Simulation summary

| formula | space group | system | functional | remark | mean atomic volume [Å³ per atom] | measured |
|---|---|---|---|---|---|---|
| Ge2SSe5Sn | Cm | ε_biax = +0.8% in the (001) plane | HSE06+D3 | - | 24.2 | - |
| RuNi12Ga3 | P4/mmm | - | DFT-r2SCAN | - | 11.2 | - |
| BrHgI | Cmc21 | at 1 gigapascals | rev-vdW-DF2 | - | 33.3 | - |
| RuCu3Al8 intermetallic | C222 | - | MACE-MPA-0 (machine-learned potential) | - | 15.1 | - |
| Mg2Pd intermetallic | Fm-3m | - | rVV10 | - | 21.0 | - |
| magnesium zinc selenide (MgZnSe2) | P4/mmm | - | BEEF-vdW | - | 20.6 | - |
| W4CoAl3 intermetallic | Cm | - | DFT-r2SCAN | - | 14.8 | - |
| CdO | R3m | - | DFT-r2SCAN | - | 16.5 | CdO (Fm-3m): volume = 12.94 Å³/atom (diffraction) |
| C2MoN4RuTa4 | Cm | - | AM05 | - | 11.2 | - |
| AlIn4P4Sb | R3m | uniaxial [0001] strain of +1% | DFT-r2SCAN | - | 26.5 | - |
| strontium magnesium zinc silicide (SrMgZnSi2) | P42/mmc | - | DFT-PBEsol | - | 20.3 | - |
| V5CuFe4 | P4/mmm | - | DFT-r2SCAN | doubtful: it relaxed to a cell whose proportions differ from the given one's by over 8% | 12.9 | - |
| iridium dioxide | Pa-3 | ε_biax = +3% in the (001) plane | PET-OMat-S (machine-learned potential) | - | 10.3 | unstrained IrO2 (P42/mnm): volume = 10.68 Å³/atom (diffraction) |
| In2SSe2 | I41md | at 2 GPa | PET-OMat-S (machine-learned potential) | - | 31.8 | - |
| C4H9NO2Se | P-1 | - | r2SCAN+D3(BJ) | - | 8.8 | - |
| magnesium platinum boride (Mg2Pt4B) | Cmmm | ε_biax = -3% in the (001) plane | PET-OMAD-S (machine-learned potential) | - | 14.2 | - |
| strontium stannate | Imma | at 5 gigapascals | DFT-HSE06 | - | 12.9 | SrSnO3 (Pnma) at ambient pressure: volume = 13.13 Å³/atom (diffraction) |
| strontium molybdenum tungsten sulfide (SrMoWS6) | C2/m | - | PET-OMAD-S (machine-learned potential) | - | 23.0 | - |
| hafnium tungsten oxide (HfWO5) | C2/m | uniaxial [001] strain of +1% | DFT-r2SCAN | - | 14.1 | - |
| AlGa3S2SeTe | P1 | - | rev-vdW-DF2 | doubtful: it relaxed to a cell whose proportions differ from the given one's by over 8% | 24.8 | - |
| Hg7Ag2 | P-31m | - | BEEF-vdW | doubtful: it relaxed to a cell whose proportions differ from the given one's by over 8% | 26.4 | - |
| strontium digallide | P6/mmm | uniaxial [1-100] strain of +4.5% | DFT-r2SCAN | - | 26.4 | - |
| magnesium orthostannate | Cmc21 | - | SevenNet-0 (machine-learned potential) | - | 11.1 | - |
| Ca5Pt4 intermetallic | C2/m | ε_biax = +0.75% in the (001) plane | SevenNet-0 (machine-learned potential) | - | 24.5 | - |